Crystal & Space group & System & Functional & Remark & Result & observed \\
\hline
Zr2Ni2InSb & I-42d, #122 & conduction-band electrons & r²SCAN with spin–orbit coupling & The undoped crystal's own electrons and holes change the coefficient by 10 μV/K or more up to 10¹⁸ per cm³ at 600 K and up to 10¹⁹ at 900 K, and the second set's often at heavier doping and lower temperature too. Those values hang on the gap, and on giving electrons and holes the same relaxation time. HSE06 gives these bands a gap of 0.58 eV & S at carrier concentration 1e+18 cm⁻³ and T = 900 K -218 uV/K; S at carrier concentration 1e+19 cm⁻³ and T = 900 K -288 uV/K; S at carrier concentration 1e+20 cm⁻³ and T = 900 K -301 uV/K; S at carrier concentration 1e+21 cm⁻³ and T = 900 K -130 uV/K & - \\
GeV4S8 & F-43m & - & r²SCAN+U and PBEsol+U & - & static εr 14.3 & static permittivity 13.2 (lacunar spinel, far-infrared spectroscopy) \\